Simulation summary

HfPtS4 (P2/m), +1.6% biaxial strain in the (001) plane
functional: PBEsol
remark: doubtful: it includes the strain energy of another functional's geometry
elastic strain energy: 1.998 meV per atom

In3AlAs4 (Cm, No. 8)
functional: LDA
formation enthalpy: -0.3 eV/atom

SnGePb6 (Amm2, No. 38)
functional: r2SCAN
remark: doubtful
average DOS within approximately ±0.2 eV of the Fermi level: 0.438 states/eV per atom

Pb11Bi (Pmm2), -0.8% uniaxial strain along [001]
functional: optB88-vdW
mean atomic volume: 33 Å³ per atom

Ga7N2As5 (R3m)
functional: LDA
average DOS within approximately ±0.4 eV of the Fermi level: 0.085 states/eV per atom

TiTa5C6 (Cmmm, No. 65)
functional: PET-MAD-S 1.6 (machine-learned potential)
bulk elastic modulus: 251 GPa

alpha-alumina (R-3c, No. 167), -3.6% biaxial strain in the (0001) plane, other dimensions held
functional: LAK
effective mass of electrons: 0.41 m_e

lanthanum silver oxysulfide (P3m1, No. 156)
functional: PBE
formation enthalpy: -1.7 eV/atom

La (Im-3m)
functional: PBE
remark: doubtful: the cell is unstable against strain in DFT
elastic stiffness coefficient c11: -12.61 GPa
elastic stiffness coefficient c12: 45.51 GPa
elastic stiffness coefficient c44: 6.81 GPa
lab value: C44 10 GPa (bcc, bcc phase, stabilised by temperature)

kotulskite (palladium monotelluride) (P6_3/mmc, No. 194)
functional: WC
lowest ω_opt(Γ) (< 0 if imaginary): 76.71 cm-1

Hf2WTiO8 (Cmmm)
functional: PBE
remark: doubtful: it includes the strain energy of another functional's geometry
formation enthalpy: -2.8 eV/atom

NbInS4 (R-3m, No. 166), at 20 GPa
functional: LAK
remark: doubtful
average DOS within approximately ±0.2 eV of the Fermi level: 0.231 states/eV per atom

PdCo2Fe (P2/m, No. 10)
functional: SevenNet-l3i5 (machine-learned potential)
remark: without LO-TO splitting
ω_max(Γ): 270 cm-1

Bi2Te2S (R-3m, No. 166), +3.6% biaxial strain in the (0001) plane, other dimensions held
functional: PBE+D3(BJ)
mean nearest-neighbor separation: 3.058 Å
min. Te–1NN distance: 3.078 Å
maximum first-shell bond length around tellurium: 3.078 Å

NbTaLi2O6 (R3, No. 146)
functional: AM05
reciprocal of the direction-averaged inverse hole effective mass: 2.075 m_e

Hf4P2Se3OCl2, 2D form
functional: HSE06@PBE
remark: doubtful
electron affinity: 4.5 eV

PdSeS (Pca2_1, No. 29), +0.8% biaxial strain in the (001) plane
functional: rev-vdW-DF2
maximum first-shell bond length around selenium: 2.486 Å
relative change in the (001) interplanar spacing: -3.574 %

Zr2SrBaO6 (P4/mmm, No. 123)
functional: rigid-ion Morse (force field)
mean atomic volume: 15 Å³ per atom

hexagonal iron germanide (P6/mmm, No. 191), spins alternating (0001) planes
functional: PBE
mean atomic volume: 14 Å³ per atom
lab value: FeGe (P213): volume 12.89 Å³/atom (diffraction)

ZnMgF4 (I4_1/amd, No. 141)
functional: HSE06@PBE
calculated electronic band gap: 6.6 eV

Cs2Pb2Cl3Br3 (Pmmm)
functional: PET-OMAD-S (machine-learned potential)
formation enthalpy: -1.5 eV/atom

Ni3CoGeSi3 (Pm, No. 6)
functional: PBE
crystal density: 6.526 g cm⁻³
mean nearest-neighbor separation: 2.297 Å
cell length a: 5.296 Å
unit-cell parameter b: 3.256 Å
unit-cell edge length c: 5.783 Å
conventional unit-cell parameter β: 90.11 deg

Ti4AgCu3 (Amm2)
functional: PET-MAD-S 1.6 (machine-learned potential)
lowest ω_opt(Γ) (< 0 if imaginary): 89.07 cm-1

TiHf3O8 (C2/m)
functional: PBE0
calculated lowest direct band-gap energy E_dir: 4.817 eV

AlSc3Y2N6 (C2/m, No. 12), at 5 GPa
functional: PBE
cell length a: 5.620 Å
unit-cell parameter b: 9.627 Å
unit-cell edge length c: 5.596 Å
crystal density: 4.957 g cm⁻³
mean nearest-neighbor separation: 2.202 Å
min. N–1NN distance: 2.143 Å

zinc-blende SiGe (F-43m, No. 216)
functional: PBEsol
ΔE (vs. Cm phase): -5.45 meV per atom

Co3Ta2Sb4 (P6_3/mmc, No. 194)
functional: PBE
highest spin magnetic moment among all atomic sites: 1.560 μB

ReTaNb2 (P2/m, No. 10)
functional: PBEsol
remark: without LO-TO splitting
ω_max(Γ): 265 cm-1

Zn2Mn3O8 (C2/m)
functional: PBE0
magnetic moment: 0.7 μB per atom

SnSi7C8 (Pm), -1.5% biaxial strain in the (001) plane
functional: GFN1-xTB (tight binding)
calculated lowest direct band-gap energy E_dir: 2.026 eV

BiZn (Pbca, No. 61), +3% biaxial strain in the (001) plane
functional: LDA
average DOS within approximately ±0.4 eV of the Fermi level: 0.143 states/eV per atom
elastic strain energy: 12.23 meV per atom
average of the two in-plane principal stresses (tension taken as positive): 2.382 GPa

SnZnCdO4 (Imma, No. 74), -4.5% uniaxial strain along [100], other dimensions held
functional: PBEsol
remark: doubtful
elastic strain energy: 16.12 meV per atom